Calculated properties

## CdCu2O4W [I4mm, #107], at a pressure of 8 GPa
GGA-PBEsol results
density: 8.384 g/cm^3
mean NN distance: 1.986 Å
shortest W–neighbor distance in the first coordination shell: 1.874 Å
distance from W to its farthest first-shell neighbor: 1.874 Å
dilatation ΔV/V: -24.09 %

## La3Pd5Ni2As4 [C2/m]
GGA-PBE results
volume: 18.6 Å³/atom

## Na [Im-3m], at 6 GPa
DFT-LDA results
density of states within about 0.2 eV of the Fermi energy: 0.359 states/eV per atom
mean magnitude of the group velocity on the Fermi surface: 11.81 10⁵ m/s
orientationally averaged unscreened plasma frequency: 7.330 eV
⟨ρλ⟩ (orientational average): 10.46 10⁻¹⁶ Ω m²
experimental value: Na (Im-3m) at ambient pressure: plasma energy = 5.91 eV (from optical plasma edge, core polarisation neglected)

## fcc Ni
RPBE results
volume: 11.2 Å³/atom
experimental value: volume = 10.94 Å³/atom (293 K, diffraction)

## As3Ga2In3N2 [R3m, #160]
revPBE+D3(BJ) results
remark: doubtful: it includes the strain energy of another functional's geometry
heat of formation: 0.12 eV per atom

## PbSe2Sn [R-3m, #166], [11-20] axis strained uniaxially by +3.6%
r2SCAN meta-GGA results
cell length c: 20.85 Å
density: 6.982 g/cm^3
mean NN distance: 3.028 Å
shortest Sn–neighbor distance in the first coordination shell: 3.011 Å
distance from Sn to its farthest first-shell neighbor: 3.048 Å
mean ε_trans: -1.083 %

## CdS2TeZn2 [P3m1, #156], +0.5% (11-20) biaxial strain
GGA-PBEsol results
out-of-plane strain ε⊥ for the (11-20) orientation: -0.478 %

## wurtzite BAs [P63mc]
GW (G₀W₀@PBEsol) results
theoretical energy band gap: 1.72 eV
experimental value: BAs (F-43m): band gap = 1.8 eV (approximate value)

## HfO6Pb2Sn [P4mm, #99], in the unit cell of Pb2TiSnO6
GGA-PBEsol results
harmonic mean of the directional hole effective masses: 0.689 m₀

## GePTe2Ti, 2D slab, +2% in-plane biaxial strain
GGA-PBEsol results
density of states within about 0.2 eV of the Fermi energy: 0.426 states/eV per atom
strain-induced change in total energy: 5.499 meV atom⁻¹
average in-plane stress (tensile positive): 1.942 N/m

## SnZn3Hf4O12 [Im-3], +2.4% uniaxial strain along [110]
HSE06@PBE results
remark: doubtful: the step to a band edge, which was taken from another method's bands, may not hold here
theoretical energy band gap: 4.66 eV

## AgNO2 [Imm2], +2.4% uniaxial strain along [100]
r2SCAN+D3(BJ) results
theoretical direct band gap: 1.935 eV

## HfMo3N6Nb2 [P3m1, #156], [1-100] axis strained uniaxially by -3%
PET-MAD-S 1.6 (machine-learned potential) results
strain-induced change in total energy: 11.59 meV atom⁻¹
σ (uniaxial, tension positive): -11.96 GPa

## Ga2PSb [P3m1]
r2SCAN meta-GGA results
density of states within about 0.2 eV of the Fermi energy: 0.030 states/eV per atom

## FeRuSe2Te2 [P2/m, #10], +1% (100) biaxial strain
PET-OMat-S (machine-learned potential) results
remark: without LO-TO splitting
highest-frequency Γ mode without LO–TO splitting: 279 cm⁻¹

## LaYH6O6 [P-6], +2.4% biaxial strain in the (0001) plane
GGA-PBEsol results
volume: 9.5 Å³/atom

## ordered ScTa0.5Nb0.5O4 [P2, #3]
MACE-MPA-0+D3(BJ) (machine-learned potential) results
arithmetic mean of the Voigt and Reuss shear moduli: 66.78 GPa
Young's modulus (Voigt–Reuss–Hill average): 176.7 GPa
Hill-averaged Poisson ratio: 0.323
vL (polycrystal): 6.652 km s⁻¹
isotropic aggregate VS: 3.402 km s⁻¹
ΘD (elastic): 498.5 K

## Ni2PtSi4Zr [Pm, #6], +4.5% shear, axes [010] and [001]
rSCAN results
density of states within about 0.2 eV of the Fermi energy: 0.368 states/eV per atom

## AgNi [P4/mmm, #123], under uniaxial strain of +2.4% in the [001] direction, other dimensions fixed
EAM (force field) results
strain-induced change in total energy: 3.794 meV atom⁻¹
σ (uniaxial, tension positive): 3.454 GPa

## HfS2, sheet
GGA-PBEsol results
ionization potential: 6.29 eV

## beta′-AgZn [Pm-3m, #221]
PET-OMat-S (machine-learned potential) results
heat of formation: -0.05 eV per atom
experimental value: formation enthalpy = -13 kJ/mol

## O2W [P21/c, #14]
revPBE results
remark: doubtful: it includes the strain energy of another functional's geometry
heat of formation: -1.40 eV per atom
experimental value: formation enthalpy = -590.1 kJ/mol

## BaCaNb2O6 [P4/mmm], +5.4% shear strain between [001] and [110]
r2SCAN meta-GGA results
mean NN distance: 2.165 Å
shortest O–neighbor distance in the first coordination shell: 1.973 Å
distance from O to its farthest first-shell neighbor: 2.066 Å

## Sc3C2F [P-3m1], P-3m1 order with 33% unlike pairs
HSEsol results
theoretical energy band gap: 1.16 eV